Simulation summary

We ran evGW0@r²SCAN on In2CuPSe2 [I-4m2] (at 2 GPa) and found that its theoretical smallest direct gap is 0.276 eV. When Ru2Mo [P6_3/mmc] is calculated with HSE (remark: doubtful: it includes the strain energy of another functional's geometry), the formation enthalpy is 0.1 eV per atom. We ran N12 on Ga2ZnIr3 [P4/mmm] and found that its DOS within ~0.2 eV of EF is 0.187 states/eV per atom. When PbCd2MgSSe3 [Pm] (on the lattice of MgCd2HgSSe3) is calculated with HSE, the theoretical band gap is 1.1 eV. We ran r²SCAN+D3(BJ)-ATM on Al4BAs3Sb2 [R3m] and found that its formation enthalpy is -0.1 eV per atom. When Zn2Ge3O8 (P4332) is measured, the volume is 10.65 Å³/atom (diffraction). When Zn2Ge3O8 [C2/m] is calculated with rigid-ion Morse (force field), the cell volume per atom is 10 A^3/atom. We ran r²SCAN+SOC on GeSn4S5 [R-3m] and found that its cell volume per atom is 23 A^3/atom. We ran MS2 on wurtzite GaSb [P63mc] (remark: doubtful: it includes the strain energy of another functional's geometry) and found that its total energy per atom referenced to the zinc-blende (B3) structure is 11.73 meV/atom. We ran DFT-LDA on YZn2Si2 [C2/m] (remark: doubtful: it includes the strain energy of another functional's geometry) and found that its formation enthalpy is -0.4 eV per atom. We ran GGA-PBEsol on PbZnAg2Te4 [I-4] and found that its cell volume per atom is 32 A^3/atom. We ran HSE on TiHfGe2Te2 [P4mm] and found that its stiffness matrix element C44 is 73.01 GPa, its Voigt-Reuss-Hill Poisson ratio ν_VRH is 0.218, its polycrystalline longitudinal sound velocity is 4.764 km s⁻¹, its vt (polycrystal) is 2.861 km s⁻¹ and its elastic-constant Debye temperature TD is 346.4 K. When Pt2ZrS3Se3 [P3m1] is calculated with vdW-DF3-opt2, the cell volume per atom is 21 A^3/atom. We ran GGA-PBEsol on anti-Ruddlesden-Popper Ca4Sb2O and found that its min. optical phonon freq. at Γ (imag. as negative) is 75.35 cm⁻¹. We ran PBEsol+DMFT on AlVTa2N2 [P4/nmm] and found that its theoretical band gap is 0.0 eV. Experiment gives CsBr (Pm-3m) a density of 4.456 g/cm³ (single crystal, 298 K). When CsBr [P63/mmc] (started as P63/mmc) is calculated with r²SCAN, the theoretical density is 3.643 g/cc, the average nearest-neighbor distance is 3.652 Å, the unit cell dimension a is 5.018 Å, the length of lattice vector c is 8.895 Å and the minimum pair distance r_min around Cs sites is 3.652 Å. When BaAg2As4 [Fddd] is calculated with r²SCAN, the isotropic shear modulus μ (Hill approximation) is 9.84 GPa, the Young's modulus E in the Hill approximation is 27.07 GPa, the Voigt-Reuss-Hill Poisson ratio ν_VRH is 0.375, the polycrystalline longitudinal sound velocity is 2.842 km s⁻¹, the vt (polycrystal) is 1.271 km s⁻¹ and the elastic-constant Debye temperature TD is 145.2 K.